DFT results

With SevenNet-l3i5 (machine-learned potential), we obtain for ordered W<sub>0.75</sub>Mo<sub>0.25</sub>Ge<sub>0.25</sub>Si<sub>1.75</sub> [Cm, No. 8] a Voigt–Reuss–Hill shear modulus of 94.82 GPa, an E<sub>Hill</sub> of 247.7 GPa, a VRH Poisson's ratio of 0.306, a longitudinal sound speed in the polycrystalline material of 6.102 km/s, a polycrystalline transverse sound velocity of 3.227 km/s and a Debye temperature derived from elastic moduli of 446.3 K.

Calculations on Li<sub>2</sub>VO<sub>3</sub> [Cc, No. 9] with PET-OMat-S (machine-learned potential) yield a Voigt–Reuss–Hill shear modulus of 79.45 GPa, an E<sub>Hill</sub> of 190.5 GPa, a VRH Poisson's ratio of 0.199, a longitudinal sound speed in the polycrystalline material of 7.722 km/s, a polycrystalline transverse sound velocity of 4.734 km/s and a Debye temperature derived from elastic moduli of 753.4 K.

As measured, BAs (cubic, F-43m) has a shear modulus of 128 GPa and a Young's modulus of 388 GPa (single crystal). With GFN1-xTB (tight binding), we obtain for BAs (boron arsenide) [P-6m2, No. 187] a Voigt–Reuss–Hill shear modulus of 36.60 GPa, an E<sub>Hill</sub> of 94.18 GPa, a C11 of 395.8 GPa, a C12 of 154.4 GPa and a C13 of 0.55 GPa.

With PET-OMat-S (machine-learned potential), we obtain for Zn<sub>5</sub>HgSTe<sub>5</sub> [Cm, No. 8] a Voigt–Reuss–Hill shear modulus of 20.12 GPa, an E<sub>Hill</sub> of 52.18 GPa, a VRH Poisson's ratio of 0.297, a longitudinal sound speed in the polycrystalline material of 3.492 km/s, a polycrystalline transverse sound velocity of 1.877 km/s and a Debye temperature derived from elastic moduli of 203.0 K.

With SevenNet-0 (machine-learned potential), we obtain for HfWN2 [P-6m2] a Voigt–Reuss–Hill shear modulus of 73.22 GPa, an E<sub>Hill</sub> of 202.4 GPa, a C11 of 411.4 GPa, a C12 of 263.1 GPa, a C13 of 192.8 GPa and a C33 of 453.6 GPa.

Experimentally, AlN (P63mc) has a shear modulus of 137 GPa (ceramic, 298 K), a Young's modulus of 308 GPa (ceramic, 298 K, dense), a Poisson's ratio of 0.237 (isotropic average of measured elastic constants) and a longitudinal speed of sound of 11 km/s. Calculations on AlN (aluminum nitride) [P6<sub>3</sub>/mmc, No. 194] (starting from the NiAs-type structure) with rev-vdW-DF2 yield a Voigt–Reuss–Hill shear modulus of 181.1 GPa, an E<sub>Hill</sub> of 435.7 GPa, an energy difference ΔE with respect to the zincblende phase of 296.7 meV/atom, a VRH Poisson's ratio of 0.203 and a longitudinal sound speed in the polycrystalline material of 11.07 km/s.

Calculations on L12 Fe<sub>3</sub>Ge with CHGNet 0.3.0 (machine-learned potential) yield a Voigt–Reuss–Hill shear modulus of 20.53 GPa, an E<sub>Hill</sub> of 57.83 GPa, a C11 of 110.1 GPa, a C12 of 103.0 GPa, a C44 of 52.70 GPa and a VRH Poisson's ratio of 0.409.

Calculations on Ge5C3 [P-43m] with PET-OMat-S (machine-learned potential) yield a Voigt–Reuss–Hill shear modulus of 88.90 GPa, an E<sub>Hill</sub> of 215.7 GPa, a C11 of 215.3 GPa, a C12 of 80.15 GPa and a C44 of 106.8 GPa.

With DFT (PBEsol), we obtain for In<sub>2</sub>SiF<sub>6</sub> [Fm-3m, No. 225] a Voigt–Reuss–Hill shear modulus of 4.02 GPa, an E<sub>Hill</sub> of 11.42 GPa, a C11 of 31.09 GPa, a C12 of 19.99 GPa and a C44 of 3.24 GPa.

Calculations on YInGa2O6 [R3] with MACE-MPA-0 (machine-learned potential) yield a Voigt–Reuss–Hill shear modulus of 62.27 GPa, an E<sub>Hill</sub> of 162.4 GPa, a C11 of 270.3 GPa, a C12 of 136.5 GPa, a C13 of 76.92 GPa and a C33 of 174.9 GPa.

With WC, we obtain for NaSbSe<sub>2</sub> [R-3m, No. 166] a Voigt–Reuss–Hill shear modulus of 22.86 GPa, an E<sub>Hill</sub> of 57.29 GPa, a C11 of 81.92 GPa, a C12 of 23.14 GPa and a C13 of 24.10 GPa.

Calculations on WCrN [P4/nmm, No. 129] with PET-OMat-S (machine-learned potential) yield a Voigt–Reuss–Hill shear modulus of 129.9 GPa, an E<sub>Hill</sub> of 341.8 GPa, a C11 of 474.2 GPa, a C12 of 365.4 GPa, a C13 of 158.0 GPa and a C33 of 498.6 GPa.

Calculations on ordered CdS<sub>0.5</sub>Te<sub>0.5</sub> [R-3m, No. 166] with PET-OMAD-S (machine-learned potential) yield a Voigt–Reuss–Hill shear modulus of 23.07 GPa, an E<sub>Hill</sub> of 61.74 GPa, a C11 of 88.60 GPa, a C12 of 44.56 GPa, a C13 of 54.24 GPa and a C33 of 91.04 GPa.

Calculations on Sc<sub>2</sub>AlN<sub>3</sub> [Immm, No. 71] with DFT-LDA yield a Voigt–Reuss–Hill shear modulus of 167.4 GPa and an E<sub>Hill</sub> of 405.3 GPa.

Calculations on ordered CdS<sub>0.5</sub>Se<sub>0.25</sub>Te<sub>0.25</sub> [C2/m, No. 12] with MACE-MPA-0 (machine-learned potential) yield a Voigt–Reuss–Hill shear modulus of 22.58 GPa, an E<sub>Hill</sub> of 59.29 GPa, a VRH Poisson's ratio of 0.313, a longitudinal sound speed in the polycrystalline material of 3.611 km/s, a polycrystalline transverse sound velocity of 1.885 km/s and a Debye temperature derived from elastic moduli of 219.1 K.

Calculations on half-Heusler YNiBi with PW91 yield a Voigt–Reuss–Hill shear modulus of 48.67 GPa, an E<sub>Hill</sub> of 121.6 GPa, a C11 of 163.0 GPa, a C12 of 39.88 GPa and a C44 of 41.56 GPa.

With MACE-MPA-0 (machine-learned potential), we obtain for ordered Ta<sub>0.2</sub>Nb<sub>0.8</sub>P [C2/m, No. 12] a Voigt–Reuss–Hill shear modulus of 64.90 GPa, an E<sub>Hill</sub> of 169.7 GPa, a VRH Poisson's ratio of 0.307, a longitudinal sound speed in the polycrystalline material of 5.661 km/s, a polycrystalline transverse sound velocity of 2.986 km/s and a Debye temperature derived from elastic moduli of 393.3 K.

Calculations on Mg7Ti [Fm-3m] with EAM (force field) yield a Voigt–Reuss–Hill shear modulus of 20.53 GPa, an E<sub>Hill</sub> of 53.81 GPa, a C11 of 61.16 GPa, a C12 of 40.47 GPa, a C44 of 32.39 GPa and a VRH Poisson's ratio of 0.311.

Experiment gives InSb (F-43m) a shear modulus of 22.1 GPa (isotropic average of measured elastic constants). Experiment gives InSb (zincblende, F-43m) a Young's modulus of 61.9 GPa (isotropic polycrystal average). Calculations on wurtzite indium antimonide with BLYP (remark: doubtful) yield a Voigt–Reuss–Hill shear modulus of 16.84 GPa, an E<sub>Hill</sub> of 42.29 GPa, a C11 of 52.49 GPa, a C12 of 20.63 GPa, a C13 of 12.38 GPa and a C33 of 63.87 GPa.

Calculations on Ga<sub>3</sub>P<sub>2</sub>As [P3m1, No. 156] with MACE-MPA-0 (machine-learned potential) yield a Voigt–Reuss–Hill shear modulus of 41.28 GPa, an E<sub>Hill</sub> of 105.2 GPa, a C11 of 138.3 GPa, a C12 of 50.36 GPa, a C13 of 43.47 GPa and a C33 of 146.2 GPa.

Calculations on RuCu<sub>3</sub> [Cmmm, No. 65] with PET-OMat-S (machine-learned potential) yield a Voigt–Reuss–Hill shear modulus of 68.07 GPa, an E<sub>Hill</sub> of 180.7 GPa, a VRH Poisson's ratio of 0.327, a longitudinal sound speed in the polycrystalline material of 5.224 km/s, a polycrystalline transverse sound velocity of 2.646 km/s and a Debye temperature derived from elastic moduli of 381.0 K.

With PET-OMat-S (machine-learned potential), we obtain for TaZr<sub>2</sub>N<sub>3</sub> [I4/mmm, No. 139] a Voigt–Reuss–Hill shear modulus of 108.8 GPa, an E<sub>Hill</sub> of 286.9 GPa, a C11 of 414.8 GPa, a C12 of 267.7 GPa, a C13 of 131.6 GPa and a C33 of 483.4 GPa.

With EAM (force field), we obtain for Co<sub>2</sub>CuAl [P-6m2, No. 187] a Voigt–Reuss–Hill shear modulus of 38.78 GPa, an E<sub>Hill</sub> of 102.9 GPa, a C11 of 155.9 GPa, a C12 of 86.07 GPa, a C13 of 57.89 GPa and a C33 of 176.8 GPa.

Calculations on YNbO<sub>4</sub> (yttrium niobate) [Cmmm, No. 65] with SevenNet-l3i5 (machine-learned potential) yield a Voigt–Reuss–Hill shear modulus of 68.60 GPa and an E<sub>Hill</sub> of 180.8 GPa.